DFT results

MACE-MPA-0 (machine-learned potential) run on TiRhCu in C2/c, No. 15, under biaxial strain of +3% in the (010) plane (remark: without LO-TO splitting) finished: highest zone-center phonon = 242 cm-1
DFT (r2SCAN) run on Ag₂CdSe₄ in I4₁/a, No. 88, at p = 2 GPa (remark: doubtful: the cell's symmetry or starting geometry may have kept it from a lower structure) finished: density of states within about 0.4 eV of the Fermi level = 0.320 states/eV per atom
DFT (r2SCAN) run on LiSrAs in P4/nmm, No. 129 finished: mean lattice thermal conductivity at 300 K = 5.235 W/(m K), lattice thermal conductivity across the c axis at 300 K = 5.880 W/(m K), lattice thermal conductivity along the c axis at 300 K = 3.947 W/(m K), mean lattice thermal conductivity at 300 K with a single isotope of each element = 5.389 W/(m K)
DFT (r2SCAN) run on zinc-blende cadmium(II) sulfide, under biaxial strain of +2% in the (111) plane finished: volume = 26 Å³/atom [experiment: unstrained CdS (F-43m): volume 24.81 Å³/atom (diffraction)]
HSE12 run on titanium(IV) sulfide in P6₃mc, No. 186 finished: computed smallest direct gap = 1.419 eV
DFT (LDA) run on SnMgSe2 in P63mc finished: volume = 27 Å³/atom
HSE06+D3(BJ) run on titanium triselenide in P2₁/m, No. 11 finished: formation energy = -1.0 eV/atom
SevenNet-l3i5 (machine-learned potential) run on La₃YO in Pm-3m, No. 221 finished: longitudinal speed of sound in a polycrystal = 3.475 km/s, transverse speed of sound in a polycrystal = 1.583 km/s, elastic Debye temperature = 174.6 K
DFT (r2SCAN) run on MgHf₂B₆ in P6/mmm, No. 191 finished: volume = 10 Å³/atom
N12 run on In₃BN₃P in P3m1, No. 156, under biaxial strain of -2% in the (11-20) plane finished: lowest optical phonon at the zone centre (negative if imaginary) = 55.90 cm⁻¹
G0W0+BSE run on SiO2 in P6322 finished: binding energy of the lowest direct exciton = 1.485 eV, refractive index at 589 nm with excitons = 1.488 [experiment: SiO2 (phase not stated): refractive index 1.55 (mean index); SiO2 (α-quartz, P3121): exciton binding energy 0.6 eV (single crystal, approximate, absorption edge minus first exciton peak)]
rev-vdW-DF2 run on Zr₆C₅ in C2/m, No. 12 finished: density of states within about 0.4 eV of the Fermi level = 0.290 states/eV per atom
DFT (PBEsol) run on Ba₂Sr₂Ti₂Te₇Se in P1, No. 1 (remark: doubtful) finished: mean electronic relative permittivity = 8.510, long-wavelength refractive index (mean over directions) = 2.917
vdW-DF run on rubidium silicide in P3m1, No. 156 (remark: doubtful) finished: mean Fermi velocity = 3.320 10⁵ m/s
r2SCAN+rVV10 run on RaPbTeO₆ in P312, No. 149 finished: formation energy = -1.7 eV/atom
DFT (LDA) run on HfTe3 in P21/m finished: computed band gap = 0.0 eV